Calculated properties

Compound  Space group  Theory  Result  measured
Be₂MgH₆  C2  HSE06  net moment 0.00 μB/atom  -
Ba2AgSb  Fm-3m  r²SCAN+rVV10  energy of formation -0.86 eV/atom  -
GeNb₃S₆  P6₃/mcm  r2SCAN  energy of formation -1.12 eV/atom  -
ScP₃O₉  P6̄c2  r²SCAN0  net moment 0.00 μB/atom  -
Mg4Nb2O9  P-3c1  r2SCAN  energy of formation -3.00 eV/atom  formation enthalpy -4424 kJ/mol (powder, DSC heat of reaction of MgO with Nb2O5)
CoLuH₄  Cmcm  r2SCAN  shear modulus 50 GPa; Young's modulus 126 GPa  -
Tl2PtI6  P4/mnc  r²SCAN+rVV10  net moment 0.00 μB/atom  -
OsTeS  P2₁3  PBE  density 10.34 g/cm³; energy above competing phases 78 meV/atom; cohesive energy 4.76 eV/atom  -